{"compound": "ordered In0.25Ga0.75Se0.5S0.5", "space_group": "P3m1, #156", "system": "at 1.5 GPa", "method": "PBE+D3(BJ)", "remark": "without LO-TO splitting", "top optical phonon [cm-1]": 329}
{"compound": "ordered Mg0.25Zn0.75O", "space_group": "Amm2, #38", "method": "PBE", "remark": "without LO-TO splitting", "top optical phonon [cm-1]": 560}
{"compound": "ordered Mg0.5Zn0.5O", "space_group": "P4/mmm, #123", "system": "+3% biaxial strain in the (001) plane, other dimensions held", "method": "vdW-DF-cx", "remark": "without LO-TO splitting", "top optical phonon [cm-1]": 478}
{"compound": "beta-SbO2", "space_group": "C2/c, #15", "system": "+3% uniaxial strain along [100], other dimensions held", "method": "PET-OMAD-S+D3(BJ) (machine-learned potential)", "remark": "without LO-TO splitting", "top optical phonon [cm-1]": 740}
{"compound": "LiFeN", "space_group": "P63mc, #186", "system": "+0.75% uniaxial strain along [0001]", "method": "PBEsol", "remark": "without LO-TO splitting", "top optical phonon [cm-1]": 749}
{"compound": "Hf2SiC3", "space_group": "Cm, #8", "method": "PET-OMat-S (machine-learned potential)", "remark": "without LO-TO splitting", "top optical phonon [cm-1]": 972}
{"compound": "Zn2PCl", "space_group": "P3m1, #156", "method": "SevenNet-l3i5+D3(BJ) (machine-learned potential)", "remark": "without LO-TO splitting", "top optical phonon [cm-1]": 351}
{"compound": "marcasite-type RuAs2", "method": "PBE", "remark": "without LO-TO splitting", "top optical phonon [cm-1]": 292}
{"compound": "CsBrF6", "space_group": "R-3", "method": "PBEsol", "remark": "without LO-TO splitting", "top optical phonon [cm-1]": 551, "expt.": "highest zone-centre phonon = 562 cm⁻¹ (powder, Raman)"}
{"compound": "ScGa3Al2N6", "space_group": "Cm, #8", "method": "PET-OMat-S (machine-learned potential)", "remark": "without LO-TO splitting", "top optical phonon [cm-1]": 738}
{"compound": "YGa2", "space_group": "P6/mmm, #191", "system": "+3% uniaxial strain along [0001]", "method": "LDA", "remark": "without LO-TO splitting", "top optical phonon [cm-1]": 289}
{"compound": "ZrGeO4", "space_group": "Cmmm", "system": "on the lattice of TiGeO4", "method": "PET-OMat-S (machine-learned potential)", "remark": "without LO-TO splitting", "top optical phonon [cm-1]": 889, "expt.": "unstrained ZrGeO4 (I41/a): highest zone-centre phonon = 802 cm⁻¹ (powder, Raman spectroscopy)"}
{"compound": "BaLi2Se2", "space_group": "I4/mmm", "method": "PET-OMat-S (machine-learned potential)", "remark": "without LO-TO splitting", "top optical phonon [cm-1]": 379}
{"compound": "GaAlAs2", "space_group": "P3m1", "system": "+2% biaxial strain in the (0001) plane, other dimensions held", "method": "SevenNet-0+D3(BJ) (machine-learned potential)", "remark": "without LO-TO splitting", "top optical phonon [cm-1]": 293}
{"compound": "CuSbF4", "space_group": "Cmmm", "method": "PW91", "remark": "without LO-TO splitting", "top optical phonon [cm-1]": 406}
{"compound": "Sr3O2Se", "space_group": "I4/mmm, #139", "method": "MACE-MPA-0 (machine-learned potential)", "remark": "without LO-TO splitting", "top optical phonon [cm-1]": 341}